With PW91, we obtain for V2O5 (vanadium oxide) in No. 139 a N(E) within ~0.2 eV of EF of 0.309 states/eV per atom.

Calculations on fcc Pt (-1.5% biaxial (001) strain at constant perpendicular cell length) with GGA-PBE yield a N(E) within ~0.2 eV of EF of 1.808 states/eV per atom, a mean Fermi velocity ⟨vF⟩ of 4.171 10⁵ m/s, an energy difference ΔE with respect to the unstrained lattice of 12.19 meV/atom and a mean in-plane stress σ∥ (positive = tensile) of -8.525 GPa.

Calculations on PbRuP2 in R3m (at 6 GPa) with GGA-PBEsol yield a N(E) within ~0.2 eV of EF of 0.595 states/eV per atom and a mean Fermi velocity ⟨vF⟩ of 4.648 10⁵ m/s.

With r²SCAN+rVV10, we obtain for Cd2FeClBr5 in No. 156 ((0001)-plane biaxial strain: -2.25%) a N(E) within ~0.2 eV of EF of 0.329 states/eV per atom, a spin polarization P close to the Fermi level of -100 % and a maximum spin magnetic moment on a single atom of 3.605 μ_B.

Measurements on Sr3Fe2O5 (Immm) find an ordered moment of 2.76 μB (for Fe, at 1.4 K, by neutron diffraction, on a powder). With GGA-PBEsol, we obtain for Sr3Fe2O5 (strontium iron oxide) in No. 71 ((001)-plane biaxial strain: -0.5%) a N(E) within ~0.2 eV of EF of 0.484 states/eV per atom, a spin polarization P close to the Fermi level of -68.63 %, a maximum spin magnetic moment on a single atom of 2.116 μ_B and a mean in-plane stress σ∥ (positive = tensile) of -1.238 GPa.

With GGA-PBEsol, we obtain for intermetallic Al2Cu in No. 139 (+1% [100] uniaxial strain) a N(E) within ~0.2 eV of EF of 0.366 states/eV per atom and a σ_uniaxial (tensile > 0) of 1.343 GPa.

Calculations on MgPb in P4/mmm (+3.6% biaxial strain in the (001) plane, other dimensions held) with LDA yield a N(E) within ~0.2 eV of EF of 0.439 states/eV per atom, a mean Fermi velocity ⟨vF⟩ of 12.54 10⁵ m/s and a mean in-plane stress σ∥ (positive = tensile) of 2.995 GPa.

Calculations on intermetallic FeCo2Ni3 in No. 10 ((001)-plane biaxial strain: +1.5%) with LDA yield a N(E) within ~0.2 eV of EF of 1.099 states/eV per atom, a spin polarization P close to the Fermi level of -62.47 %, a maximum spin magnetic moment on a single atom of 2.438 μ_B, an energy difference ΔE with respect to the unstrained lattice of 7.135 meV/atom and a mean in-plane stress σ∥ (positive = tensile) of 7.414 GPa.

Calculations on NbWTe4 (niobium tungsten telluride) in No. 187 with GGA-PBE yield a N(E) within ~0.2 eV of EF of 0.572 states/eV per atom.

With RPBE, we obtain for Sr2HfMnO6 (strontium hafnium manganese oxide) in No. 123 (+2.4% biaxial (001) strain at constant perpendicular cell length) (remark: not the ground state; doubtful) a N(E) within ~0.2 eV of EF of 0.215 states/eV per atom and a spin polarization P close to the Fermi level of 72.05 %.

With GGA-PBE, we obtain for intermetallic Ag2In in No. 194 a N(E) within ~0.2 eV of EF of 0.260 states/eV per atom.

With GGA-PBE, we obtain for EuCaMn4P4 (europium calcium manganese phosphide) in No. 10 ((001)-plane biaxial strain: -0.8%) (remark: doubtful) a N(E) within ~0.2 eV of EF of 0.690 states/eV per atom and a spin polarization P close to the Fermi level of 24.72 %.

With GGA-PBEsol, we obtain for intermetallic Ru6AgNi in No. 187 a N(E) within ~0.2 eV of EF of 1.521 states/eV per atom.

With GGA-PBEsol, we obtain for Ta2V3C5 (tantalum vanadium carbide) in No. 187 a N(E) within ~0.2 eV of EF of 0.959 states/eV per atom.

Calculations on 1T-TiSSe with r²SCAN yield a N(E) within ~0.2 eV of EF of 0.154 states/eV per atom and a mean Fermi velocity ⟨vF⟩ of 3.364 10⁵ m/s.

With GGA-PBE, we obtain for TiSe (titanium selenide) in No. 194 a N(E) within ~0.2 eV of EF of 0.634 states/eV per atom.

With GGA-PBE, we obtain for TaCdSe2 (tantalum cadmium selenide) in No. 187 a N(E) within ~0.2 eV of EF of 0.607 states/eV per atom, a mean Fermi velocity ⟨vF⟩ of 4.101 10⁵ m/s, a Hill shear modulus of 18.70 GPa, a Hill-averaged Young's modulus of 48.16 GPa, an elastic tensor component C11 of 107.0 GPa and an elastic tensor component C12 of 24.41 GPa.

Calculations on ScAuGe (scandium gold germanide) in No. 186 (under 10 GPa pressure) with r²SCAN (remark: doubtful) yield a N(E) within ~0.2 eV of EF of 0.145 states/eV per atom.

With LDA, we obtain for LaNiSi in I41md a N(E) within ~0.2 eV of EF of 0.752 states/eV per atom.

Calculations on ScZrH4 in R-3m (on the lattice of ScTiH4) with WC yield a N(E) within ~0.2 eV of EF of 0.216 states/eV per atom.

Calculations on intermetallic HfCd2 in No. 227 (at the lattice parameters of HfZn2) with LDA yield a N(E) within ~0.2 eV of EF of 1.149 states/eV per atom.

With GGA-PBE, we obtain for CsCl-type AgZn (-2.25% biaxial (001) strain at constant perpendicular cell length) a N(E) within ~0.2 eV of EF of 0.239 states/eV per atom, a mean Fermi velocity ⟨vF⟩ of 14.77 10⁵ m/s and a mean in-plane stress σ∥ (positive = tensile) of -4.745 GPa.

With GGA-PBE, we obtain for CuInF4 (copper indium fluoride) in No. 65 (remark: doubtful) a N(E) within ~0.2 eV of EF of 0.251 states/eV per atom and a spin polarization P close to the Fermi level of -73.40 %.

Calculations on VSn2S6 (vanadium tin sulfide) in No. 164 (uniaxial ε_[0001] = +3%, ε⊥ = 0) with rev-vdW-DF2 yield a N(E) within ~0.2 eV of EF of 0.307 states/eV per atom, a spin polarization P close to the Fermi level of 89.53 %, a maximum spin magnetic moment on a single atom of 1.133 μ_B, an energy difference ΔE with respect to the unstrained lattice of 1.217 meV/atom and a σ_uniaxial (tensile > 0) of 0.792 GPa.